Computed values

[AM05] wolframite-type O₄ScTa: ⟨ε_∞⟩ = 5.112, directionally averaged long-wavelength refractive index = 2.261
[PBEsol] Al₄As₂NP (space group P4̄2m, tetragonal): cell volume per atom = 18.4 A^3/atom
[RPA@r²SCAN] MoPdTi₂ (space group Fm3̄m, cubic): heat of formation = -0.39 eV/atom
[r2SCAN] CoMn (space group Pmma, orthorhombic), +1% biaxial strain in the (001) plane: lowest zone-center optical phonon frequency (negative if imaginary) = 153.8 cm^-1
[r2SCAN] As₆GaIn₅ (space group C222, orthorhombic), on the lattice of In5GaSb6: average nearest-neighbor distance ⟨d_NN⟩ = 2.770 Å, ⟨d⟩ from the As site to its 4 NNs = 2.809 Å
[GLLB-SC] O₃Te (space group R3̄c, rhombohedral), +3% uniaxial strain along [0001]: calculated E_gap = 2.81 eV [measured: unstrained O3Te (VF3-type rhombohedral (phase I, beta-O3Te), R-3c): band gap = 3.25 eV (powder)]
[PBEsol] AlNbTi (space group Imma, orthorhombic): calculated E_gap = 0.00 eV
[HISS] FeOSe₂Y (space group C2/m, monoclinic) (remark: doubtful: the cell isn't fully relaxed): N(E) within ~0.4 eV of E_F = 0.164 states/eV per atom, spin polarization near E_F = 55.22 %, largest atomic spin magnetic moment = 3.249 μB
[r2SCAN] monoclinic N₃Na: cell volume per atom = 13.8 A^3/atom
[GFN1-xTB (tight binding)] As₃In₄P (space group P3m1, trigonal): bulk modulus = 56 GPa
[r2SCAN] CMo₂N₃Ti₂ (space group Imm2, orthorhombic): theoretical density = 7.147 g/cm3, average nearest-neighbor distance ⟨d_NN⟩ = 2.088 Å, lattice parameter a = 4.261 Å, lattice constant b = 4.298 Å, unit-cell parameter c = 8.669 Å, ⟨d⟩ from the Mo site to its 6 NNs = 2.171 Å
[EAM (force field)] Mg₂Pb₃ (space group R3̄m, rhombohedral), +3.6% shear strain between [0001] and [11-20]: strain energy = 1.287 meV atom⁻¹, shear stress τ = 0.420 GPa
[PBEsol] S₂Zn (space group Pa3̄, cubic): lowest zone-center optical phonon frequency (negative if imaginary) = 74.30 cm^-1, Tr(κ_L)/3 at room temperature = 3.110 W/(m·K), isotopically pure lattice thermal conductivity κ_pure at room temperature, averaged over x, y and z = 3.130 W/(m·K)
[LDA] PSSe₂Zn (space group P1̄, triclinic): calculated E_gap = 1.39 eV
[LDA] LaSn₂Y (space group Amm2, orthorhombic): N(E) within ~0.2 eV of E_F = 0.659 states/eV per atom, average v_F = 3.737 10⁵ m/s
[r2SCAN] HfIrLiSn (space group F4̄3m, cubic): lowest zone-center optical phonon frequency (negative if imaginary) = 148.6 cm^-1, ⟨ε_∞⟩ = 14.88, directionally averaged long-wavelength refractive index = 3.857, birefringence Δn (n_e − n_o) = 0.000
[r2SCAN] cubic ReO3 (space group Pm-3m), +1.5% uniaxial strain along [111]: cell volume per atom = 13.2 A^3/atom [measured: unstrained ReO3 (Pm-3m): volume = 13.02 Å³/atom (diffraction)]
[HSE06] CaGaMgSr (space group F4̄3m, cubic): cell volume per atom = 29.9 A^3/atom
[r2SCAN] Ba₂NO₃Ta (space group Cmcm, orthorhombic) (remark: doubtful): hole eff. mass (directional harmonic avg.) = 0.508 mₑ
[LDA] In2BiSbS2 (space group Cm): hole eff. mass (directional harmonic avg.) = 0.482 mₑ
[optB86b-vdW] CaGaSiSr (space group Amm2, orthorhombic): heat of formation = -0.53 eV/atom
[PET-MAD-S 1.6 (machine-learned potential)] Ge₂O₈TaY (space group I4̄, tetragonal): bulk modulus = 213 GPa
[MACE-MPA-0 (machine-learned potential)] C₂SrTi₂ (space group I4/mmm, tetragonal), on the lattice of SrMn2C2 (remark: without LO-TO splitting): top zone-centre optical mode = 563 cm^-1
[r²SCAN+SOC] RuPb2 (space group I4/mcm), at 6 GPa: N(E) within ~0.2 eV of E_F = 0.765 states/eV per atom
[r2SCAN] MgZn3S3Se (space group Amm2), -1% biaxial strain in the (001) plane: static relative permittivity = 8.1
[HSE06] BaBi₂Cu₂ (space group P4/nmm, tetragonal) (remark: doubtful): N(E) within ~0.2 eV of E_F = 0.297 states/eV per atom
[PBEsol] NiAs-type CrTe (space group P6₃/mmc, hexagonal): heat of formation = 0.07 eV/atom
[MACE-MPA-0+D3(BJ) (machine-learned potential)] CdCu₂S₂SiTe₂ (space group Fmm2, orthorhombic): polycrystalline shear modulus in the Voigt-Reuss-Hill approximation = 17.74 GPa, modulus of elasticity (Hill average) = 48.65 GPa, frequency of the highest optical mode at Γ in the computed cell = 422.5 cm^-1, formation energy referenced to the I4̄2m phases of Cu₂CdSiS₄ and Cu₂CdSiTe₄ = 36.98 meV atom⁻¹, VRH Poisson's ratio = 0.371, speed of sound (longitudinal, polycrystalline) = 4.045 km/s
[PET-OMAD-S (machine-learned potential)] IMgNaTe (space group P3m1, trigonal): bulk modulus = 22 GPa
[r²SCAN+SOC] NaLaIn2Cl6 (space group R3): heat of formation = -1.88 eV/atom
[r²SCAN-L] As₂AuGe (space group C2/m, monoclinic), at 20 GPa (remark: doubtful): average v_F = 10.02 10⁵ m/s
[PBEsol] Zn2SSe (space group I-42d): cell volume per atom = 20.7 A^3/atom